First-principles data

r2SCAN predicts that beta-sodium disulfide (P63/mmc) has a cell volume per atom of 22.0 Å3/atom. Measurements on Na2S2 (R-3m) find a volume of 26.23 Å³/atom (diffraction).
r²SCAN+rVV10 gives monoclinic Bi2ZrS5 (C2/m) a cell volume per atom of 27.1 Å3/atom.
PBEsol gives tetragonal ScTiSi (P4/nmm) a cell volume per atom of 17.6 Å3/atom.
r²SCAN+rVV10 predicts that monoclinic NaAsH2 (C2) has a cell volume per atom of 15.9 Å3/atom.
r²SCAN+rVV10 gives orthorhombic TlPb2InS4 (Cmmm) a cell volume per atom of 25.1 Å3/atom.
r²SCAN+rVV10 predicts that YSeBr (Pmmn) has a cell volume per atom of 30.6 Å3/atom.
r2SCAN predicts that monoclinic Li2CaSiO4 (lithium calcium silicate) (Cm) has a cell volume per atom of 10.5 Å3/atom. When Li2CaSiO4 (I-42m) is measured, the volume is 10.33 Å³/atom (diffraction).
PBE gives hexagonal LaYbIn4 (P-6m2) a cell volume per atom of 27.7 Å3/atom.
r²SCAN+rVV10 gives monoclinic LiYO2 (P21/c) a cell volume per atom of 12.8 Å3/atom. Experimentally, it has a volume of 12.87 Å³/atom (diffraction).
r²SCAN+rVV10 gives tetragonal NaOH (sodium hydroxide) (P4/nmm) a cell volume per atom of 10.1 Å3/atom. Measurements on NaOH (P21/m) find a volume of 10.98 Å³/atom (diffraction).
r2SCAN predicts that orthorhombic ZrFeP (Pnma) has a cell volume per atom of 14.6 Å3/atom.
r2SCAN gives orthorhombic ScPdGa (Pnma) a cell volume per atom of 17.2 Å3/atom.
r²SCAN+rVV10 predicts that orthorhombic MoSe2 (molybdenum diselenide) (Pnnm) has a cell volume per atom of 19.1 Å3/atom.
r2SCAN gives Ca3ZnN4 (P4/mmm) a cell volume per atom of 15.3 Å3/atom.
r²SCAN+rVV10 gives Ba2BiNbO6 (R-3) a cell volume per atom of 15.6 Å3/atom.
r²SCAN+rVV10 predicts that KAsF6 (F-43m) has a cell volume per atom of 16.0 Å3/atom. As measured, KAsF6 (R-3) has a volume of 14.17 Å³/atom (291 K, diffraction).